DFT results

GeBiGa3Te7 in P3m1 was studied in HSE06, where its computed energy gap equals 0.0 eV.
Within PBEsol, the barium calcium antimonide BaCa2Sb2 in P-3m1 (lattice parameters set to BaCa2Bi2 values) is found to have a computed energy gap of 1.1 eV.
the hafnium tin titanium oxide HfSn2TiO8 in C2/m was studied in r²SCAN0, where its computed energy gap equals 4.9 eV.
Within PBE, GeC5Si2 in Cm (+1% uniaxial strain along [100]) is found to have a computed energy gap of 1.2 eV.
Within r2SCAN, lanthanum scandate (LaScO3) in P3m1 is found to have a computed energy gap of 4.0 eV. In the lab, LaScO3 (Pnma) shows a band gap of 6.0 eV (onset of optical conductivity).
Within LDA, ordered Hf0.25Zr0.75O2 in Pmm2 (under uniaxial strain of +1.2% in the [001] direction) is found to have a computed energy gap of 4.0 eV.
Within r2SCAN, MoReS2Te2 in Imm2 (+1% biaxial strain in the (010) plane) is found to have a computed energy gap of 0.0 eV.
cubic STO in Pm-3m ([110] axis strained by +2.4%, remaining dimensions unchanged) was studied in PBE, where its computed energy gap equals 1.8 eV. In experiments on unstrained SrTiO3 (cubic perovskite, Pm-3m), the band gap is 3.3 eV (indirect, approximate).
Within GW (G0W0 from PBE), the indium aluminum phosphide InAl5P6 in Pmm2 is found to have a computed energy gap of 2.0 eV.
baddeleyite-type TiO2 in P21/c (at 4 GPa) was studied in HSE06, where its computed energy gap equals 3.7 eV. In experiments on TiO2 (anatase, I41/amd) at ambient pressure, the band gap is 3.2 eV (bulk).
Within r2SCAN, KLiBi2O6 in R3m is found to have a computed energy gap of 0.0 eV.
the potassium lanthanum titanium oxide KLaTi2O6 in Pmm2 (lattice parameters set to KLaHf2O6 values) was studied in HSE06, where its computed energy gap equals 3.7 eV.
Within GW (G0W0 from PBE), rock-salt BaSe in Fm-3m (+1.2% uniaxial strain along [111]) is found to have a computed energy gap of 3.1 eV. As measured, unstrained BaSe (NaCl type, Fm-3m) has a band gap of 3.42 eV (single crystal, 2 K, indirect, X conduction band to Γ valence band).
Within optB88-vdW, the rubidium lithium tantalum oxide RbLiTa2O6 in Pmm2 ([100] axis strained by +2%, remaining dimensions unchanged) is found to have a computed energy gap of 2.3 eV.
MgCdSn2O6 in R3 (+2% biaxial strain in the (0001) plane, other dimensions held) was studied in HSE06@PBE, where its computed energy gap equals 3.0 eV.
Bi3TeSe2 in P-3m1 (-3% (0001) biaxial strain) was studied in LDA, where its computed energy gap equals 0.0 eV.